Computed values

crystal, symmetry, system, theory, remark, result, experimental value
tantalum nitride, I4_1md, under biaxial strain of +1.6% in the (001) plane, r²SCAN, -, "calculated direct gap E_g,dir 0.902 eV", -
ZnMg3Se4, Amm2, -, r²SCAN+D4, -, "calculated direct gap E_g,dir 2.731 eV", -
TiSi4C5, I-4, -, MS0, -, "calculated direct gap E_g,dir 2.337 eV", -
InNaLi2Cl6, R3, lattice parameters set to Li2AgInCl6 values, LDA, -, "calculated direct gap E_g,dir 3.491 eV", -
Pb3SSe2, C2/c, -, CAM-B3LYP, -, "calculated direct gap E_g,dir 3.284 eV", -
RhAgSrH6, F-43m, lattice parameters set to CaAgRhH6 values, PBEsol+SOC, -, "calculated direct gap E_g,dir 3.017 eV", -
In2Ga2P3As, Cmm2, on the lattice of In2Ga2P3Sb, r²SCAN, -, "calculated direct gap E_g,dir 0.651 eV", -
α-tin monosulfide, Pnma, -, PBEsol, doubtful: it relaxed to a cell whose proportions differ from the given one's by over 8%, "calculated direct gap E_g,dir 0.669 eV", "smallest direct gap = 1.3 eV (alpha-SnS, orthorhombic Pnma, single crystal, 300 K, spectroscopic ellipsometry)"
Bi3SbSe2Te4, R3m, uniaxial [1-100] strain of -0.75%, HSE06+D3(BJ), -, "calculated direct gap E_g,dir 0.650 eV; energy difference ΔE with respect to the unstrained lattice 0.318 meV/atom; axial stress under uniaxial loading (tensile positive) -0.450 GPa", -
Mg2HgZn2Te5, R3m, -, RS-DDH, -, "calculated direct gap E_g,dir 1.501 eV", -
cadmium cyanamide, R-3m, under biaxial strain of +1% in the (0001) plane, TASK, -, "calculated direct gap E_g,dir 4.062 eV", -
PtSnZrS6, P3m1, "+1.5% shear, axes [1-100] and [0001]", rVV10, -, "calculated direct gap E_g,dir 1.146 eV", -
Al2CaC2, P-3m1, under an applied pressure of 8 GPa, M06-SX, -, "calculated direct gap E_g,dir 2.997 eV", -
TiCdN2, R-3m, lattice parameters set to CdHfN2 values, N12-SX, -, "calculated direct gap E_g,dir 2.030 eV", -
Al3GaAsSb3, Amm2, under an applied pressure of 2 GPa, PBE0, -, "calculated direct gap E_g,dir 1.254 eV", -
Zr2PtS3Te3, Cm, -, LDA, doubtful: the gap is so narrow that the bands may be crossed or inverted, "calculated direct gap E_g,dir 0.117 eV", -